Computed values

ZrPtSn [F-43m] was studied in BEEF-vdW, where its computed E_g^dir equals 1.537 eV.
InGaAlSb3 [Cm] was studied in DFT-PBEsol, where its K_0 equals 49 GPa.
Within rSCAN, RuIr [P4/mmm, No. 123] is found to have an electronic DOS in a window of about ±0.2 eV centered on the Fermi energy of 0.866 states/eV per atom and an average Fermi velocity of 7.409 10⁵ m/s.
Au2Mg3 [R-3m, No. 166] was studied in DFT-PBEsol (remark: without LO-TO splitting), where its maximum zone-center phonon frequency (no LO-TO splitting) equals 257 cm⁻¹.
Ti4Ga3Hg [I4/mmm, No. 139] was studied in hybrid DFT (HSE06), where its computed bandgap energy equals 0.00 eV.
Within SevenNet-0 (machine-learned potential), SrAl2O4 (strontium monoaluminate) [Pnma, No. 62] (under an applied pressure of 10 GPa) is found to have an atomic volume of 9.9 Å^3/atom. Experimentally, SrAl2O4 (P21) at ambient pressure has a volume of 13.71 Å³/atom (diffraction).
Within PET-MAD-S 1.6 (machine-learned potential), Ta2PtPd [Cmmm, No. 65] is found to have an enthalpy of formation of -0.48 eV per atom.
Within HISS, ordered Si0.125Ge0.875 [P-4m2, No. 115] (uniaxial strain ∥ [110]: -3%) is found to have a computed bandgap energy of 0.77 eV.